DFT results

monoclinic Ba(C₂H₂O₄)(C₂O₄)·2H₂O (space group #15)
functional: G0W0 with the Bethe-Salpeter equation (from r2SCAN)
computed G0W0+BSE optical gap: 4.04 eV
lowest G₀W₀-BSE excitation energy at Q = 0: 4.08 eV
computed exciton binding energy Eb accounted for in the optical band gap: 3.11 eV

trigonal BaMg₂Bi₂ (space group #164)
functional: r2SCAN+rVV10
K0: 37 GPa

orthorhombic V₂B₃ (space group #63), spin-paired calculation
functional: r²SCAN
formation energy: -0.85 eV per atom
lab value: V2B3 (Cmcm): formation enthalpy = -82.5 kcal/mol (298 K)

CaSn2O3 (space group Pcca)
functional: DD-r2SCANH with spin-orbit coupling
computed VBM–CBM gap: 3.44 eV

triclinic Ca₃Fe₄V₆O₂₄ (space group #2)
functional: r2SCAN+U
density ρ: 3.46 g/cm^3
ΔE vs. competing phases: 14 meV per atom

La2YTe4 (space group I-42d)
functional: r2SCAN+rVV10
magnetic moment per atom: 0.00 μB per atom

Cu(C5H3O2N2)(N3) (space group C2/c)
functional: r2SCAN+rVV10
volume: 10.9 Å³ per atom
lab value: volume = 11.64 Å³/atom (293 K, diffraction)

Cs16Ag7Nd8VBr48 (space group I4/mmm)
functional: HSEsol
remark: 4f levels left out
computed VBM–CBM gap: 0.96 eV